Simulation summary

HISS predicts that ZrTaSi (space group I4/mmm) (remark: doubtful: it includes the strain energy of another functional's geometry) has an energy relative to the P4/nmm structure of -2.70 meV/atom. PET-OMAD-S (machine-learned potential) gives ordered Cd0.2Hg0.2Zn0.6Te (space group Imm2) a bulk modulus of 45 GPa. PET-MAD-S 1.6 (machine-learned potential) gives Y4Au3Li (space group P4/mmm) a volume of 24 Å³/atom. DFT (PBEsol) gives ordered BaTe0.25Se0.75 (space group R-3m) a calculated smallest direct gap of 1.817 eV. DFT (PBEsol) predicts that Sr4AsBiO (space group I4mm) (in the Sr4SbBiO lattice) has a lowest optical phonon at the zone centre (negative if imaginary) of 57.22 cm⁻¹. CAM-B3LYP predicts that YScV2O8 (space group I-4m2) has a calculated band gap of 7.4 eV. DFT (PBEsol) gives Cu2AuAg6Sn3 (space group C2/m) a transverse speed of sound in a polycrystal of 1.604 km/s and an elastic Debye temperature of 208.5 K. optB88-vdW gives CaMnAgGe2 (space group F222) a magnetic moment of 0.7 μB/atom. r2SCAN meta-GGA predicts that Ta3Ir (space group Pm-3n) has a density of 17.92 g/cm³, a mean distance to the nearest neighbour of 2.649 Å, a lattice constant a of 5.145 Å and a mean distance from the Ta site to its 14 nearest neighbours of 2.990 Å. PBE0 gives LaBiV2O8 (space group I-4m2) (remark: doubtful: it includes the strain energy of another functional's geometry) an energy of mixing from BiVO4 and LaVO4 in the I41/amd structure of 5.136 meV/atom. HISS predicts that SnZn3Se3Te (space group P3m1) has an electron effective mass of 0.82 m_e. DFT (PBEsol) gives NaClF2 (space group C2/m) (remark: without LO-TO splitting) a highest zone-center phonon of 472 cm-1. DFT (PBEsol) gives LaYAgMg (space group P4mm) a formation energy of -0.2 eV/atom. optB88-vdW gives hafnium tungstate (HfW2O8) (space group P-3m1) (+1.6% (0001) biaxial strain) (remark: doubtful: it relaxed to a cell whose proportions differ from the given one's by over 8%) a lowest optical phonon at the zone centre (negative if imaginary) of 61.28 cm⁻¹. r2SCAN meta-GGA gives orthorhombic tin monosulfide (space group Pnma) a lattice constant a of 11.38 Å, a lattice constant b of 3.958 Å, a lattice constant c of 4.544 Å, a density of 4.893 g/cm³, a mean distance to the nearest neighbour of 2.634 Å and a shortest distance from Sn to its first shell of neighbours of 2.634 Å. In experiments on it, a = 11.4, b = 4.091, c = 4.21 Å (diffraction, on the paper's own axes) and the density is 5.08 g/cm³ (288 to 298 K). DFT (PBEsol) predicts that A15 niobium-germanium (+0.75% [110] uniaxial strain) has a density of states within about 0.2 eV of the Fermi level of 1.346 states/eV per atom and a uniaxial stress, positive in tension of 1.008 GPa. HSE06 hybrid DFT gives Sn4BN3 (space group Pm-3m) a density of states within about 0.2 eV of the Fermi level of 0.172 states/eV per atom, a shear modulus (Hill average) of 96.15 GPa, a Young's modulus (Hill average) of 240.3 GPa, an elastic constant C11 of 266.0 GPa, an elastic constant C12 of 107.0 GPa and an elastic constant C44 of 109.2 GPa. DFT (PBEsol) gives HfTiInAl (space group P4mm) a formation energy of -0.3 eV/atom. PET-OMat-S (machine-learned potential) gives ordered Hf1.25Zr0.75S (space group Cm) a transverse speed of sound in a polycrystal of 2.652 km/s and an elastic Debye temperature of 325.9 K. r2SCAN meta-GGA predicts that La3Zn2Al (space group P4/mmm) has a density of states within about 0.2 eV of the Fermi level of 0.998 states/eV per atom, a Drude plasma energy (mean over directions) of 4.034 eV, a Drude plasma energy (in the basal plane) of 3.870 eV, a Drude plasma energy (along c) of 4.343 eV, a resistivity times mean free path, ρλ (mean over directions) of 13.49 10⁻¹⁶ Ω m² and a resistivity times mean free path, ρλ (in the basal plane) of 13.14 10⁻¹⁶ Ω m². PET-OMAD-S (machine-learned potential) gives Na2CaHfTe4 (space group P2/m) a volume of 30 Å³/atom. HSE06 hybrid DFT gives SrCa2F6 (space group P-31m) (+0.8% (0001) biaxial strain) a lattice constant a of 5.998 Å, a lattice constant c of 4.941 Å, a density of 3.039 g/cm³, a mean distance to the nearest neighbour of 2.289 Å, a shortest distance from F to its first shell of neighbours of 2.268 Å and a longest distance from F to its first shell of neighbours of 2.460 Å. SevenNet-0 (machine-learned potential) predicts that Ir2RhCu (space group I-4m2) has an elastic constant C44 of 90.28 GPa, a Poisson's ratio (Hill average) of 0.405, a longitudinal speed of sound in a polycrystal of 4.592 km/s, a transverse speed of sound in a polycrystal of 1.836 km/s and an elastic Debye temperature of 258.2 K. HISS gives ordered Mg0.2Cd0.4Hg0.4Se (space group I-4m2) (-1.2% [110] uniaxial strain) a calculated smallest direct gap of 1.279 eV, an energy relative to the unstrained cell of 0.361 meV/atom and a uniaxial stress, positive in tension of -0.336 GPa. r²SCAN+rVV10 predicts that Na2RuBr6 (space group R-3) has a volume of 27 Å³/atom. r2SCAN meta-GGA predicts that Ti8ZnPt3 (space group C2/m) has a mean distance from Pt to its 8 nearest neighbours of 2.729 Å and a mean distance from Zn to its 8 nearest neighbours of 2.723 Å. WC gives LuSc3In4 (space group I4/mmm) a calculated band gap of 0.0 eV. PET-OMat-S (machine-learned potential) predicts that Ba2CaSnTe4 (space group P2/m) has a volume of 39 Å³/atom. HLE16 gives chalcopyrite silver aluminum telluride a mean electronic relative permittivity of 6.185 and a long-wavelength refractive index (mean over directions) of 2.487. Stillinger-Weber (force field) gives ordered ZnS0.25Se0.5Te0.25 (space group P3m1) an elastic constant C44 of 27.76 GPa, a Poisson's ratio (Hill average) of 0.321, a longitudinal speed of sound in a polycrystal of 5.069 km/s, a transverse speed of sound in a polycrystal of 2.604 km/s and an elastic Debye temperature of 302.4 K. DFT-LDA predicts that Al2B3N5 (space group R3m) (-0.75% (0001) biaxial strain) has an energy relative to the unstrained cell of 1.950 meV/atom and a mean in-plane stress, positive in tension of -5.297 GPa. PET-OMat-S+D3(BJ) (machine-learned potential) predicts that zinc selenide (ZnSe) has a volume of 23 Å³/atom. Measurements on it find a volume of 22.55 Å³/atom (diffraction).